Calculated properties

hexagonal Pd2Ge (P-62m)
functional: GGA-PBE
volume: 15.6 Å³/atom

Hf1 O8 Ti2 V1 (Pmmm)
functional: MACE-MPA-0 (machine-learned potential)
volume: 11.2 Å³/atom

Fe4 Sr1 Zr1 (F$\bar{4}$3m), at 16 GPa
functional: MACE-MPA-0 (machine-learned potential)
volume: 14.3 Å³/atom

Ge1 Se2 (P$\bar{3}$m1)
functional: DFT-LDA
volume: 21.5 Å³/atom

KNbCl6 (F-43m), +0.8% biaxial strain in the (001) plane
functional: SevenNet-l3i5+D3(BJ) (machine-learned potential)
volume: 30.0 Å³/atom

Ir1 Te2 (P$\bar{3}$m1)
functional: r2SCAN+D3(BJ)
volume: 24.2 Å³/atom
expt.: Ir1 Te2 (C2): volume 23.77 Å³/atom (100 K, diffraction)

rhombohedral perovskite LaAlO$_3$, +3% uniaxial strain along [0001]
functional: SevenNet-l3i5+D3(BJ) (machine-learned potential)
volume: 11.1 Å³/atom
expt.: unstrained LaAlO3 (R-3c): volume 10.85 Å³/atom (diffraction)

ordered Sn$_{0.5}$Ge$_{0.5}$ (P6$_3$mc), +0.8% uniaxial strain along [11-20]
functional: r²SCAN
volume: 28.9 Å³/atom

Al1 Ni1 Zr1 (P$\bar{6}$2m)
functional: r²SCAN
volume: 15.8 Å³/atom

F1 Nb1 Se2 (Amm2)
functional: SevenNet-l3i5 (machine-learned potential)
volume: 28.3 Å³/atom

ordered Ta$_{0.5}$Nb$_{0.5}$O$_2$ (P2$_1$/c)
functional: MACE-MPA-0 (machine-learned potential)
volume: 12.1 Å³/atom

Ge5 Se6 Sn1 (Pm), -0.5% biaxial strain in the (001) plane
functional: GGA-PBEsol
volume: 22.6 Å³/atom

Ba1 Hf1 O6 Sr1 Zr1 (F$\bar{4}$3m), -2% biaxial strain in the (001) plane
functional: SevenNet-l3i5 (machine-learned potential)
volume: 14.4 Å³/atom

Co3PdB2 (Fmm2), -3% uniaxial strain along [001]
functional: PET-OMat-S (machine-learned potential)
volume: 9.5 Å³/atom

Hf1 Nb1 S6 Zr1 (P3m1), +2.4% biaxial strain in the (0001) plane
functional: PBE+D3(BJ)
volume: 21.3 Å³/atom

W3VS7Se (P3m1)
functional: PBE+D3(BJ)
volume: 17.4 Å³/atom